{"compound": "monoclinic NbYO₄", "space_group": "P2₁, monoclinic", "system": "under uniaxial strain of +2.25% in the [001] direction", "experiment": "unstrained NbYO4 (C2/c): volume 12.22 Å³/atom (diffraction)", "method": "MACE-MPA-0 (machine-learned potential)", "cell volume per atom [Å3/atom]": 12.7}
{"compound": "monoclinic Ga₃InO₆", "space_group": "Cm, monoclinic", "method": "PBE+D3(BJ)", "cell volume per atom [Å3/atom]": 11.8}
{"compound": "tetragonal Mg₂SrN₂", "space_group": "P4mm, tetragonal", "method": "PBEsol", "cell volume per atom [Å3/atom]": 16.2}
{"compound": "monoclinic CdBe₃O₄", "space_group": "Pm, monoclinic", "method": "CHGNet 0.3.0 (machine-learned potential)", "cell volume per atom [Å3/atom]": 9.7}
{"compound": "hexagonal MoP", "space_group": "P6̄m2, hexagonal", "system": "under uniaxial strain of -1% in the [112̄0] direction", "experiment": "unstrained MoP (P-6m2): volume 14.35 Å³/atom (diffraction)", "method": "PBE", "cell volume per atom [Å3/atom]": 14.6}
{"compound": "anti-Ruddlesden–Popper Ca₄As₂O", "space_group": "I4/mmm, tetragonal", "system": "under uniaxial strain of -1% in the [001] direction", "method": "PBEsol", "cell volume per atom [Å3/atom]": 22.0}
{"compound": "Mg6CoNi2", "space_group": "P2", "method": "EAM (force field)", "remark": "doubtful: it relaxed to a cell whose proportions differ from the given one's by over 8%", "cell volume per atom [Å3/atom]": 19.2}
{"compound": "orthorhombic GeSc₂Te₄", "space_group": "Cccm, orthorhombic", "method": "RPBE", "cell volume per atom [Å3/atom]": 31.0}
{"compound": "half-Heusler NiTiSi", "experiment": "NiTiSi (Pnma): volume 13.19 Å³/atom (diffraction)", "method": "PET-MAD-S 1.6 (machine-learned potential)", "cell volume per atom [Å3/atom]": 14.1}
{"compound": "B2 RuSc", "experiment": "volume 16.43 Å³/atom (diffraction)", "method": "PBEsol", "cell volume per atom [Å3/atom]": 15.9}
{"compound": "CuPt-ordered In₂PAs", "method": "PBEsol", "cell volume per atom [Å3/atom]": 26.8}
{"compound": "InGa3AlN5", "space_group": "Cm", "method": "GFN1-xTB (tight binding)", "cell volume per atom [Å3/atom]": 13.5}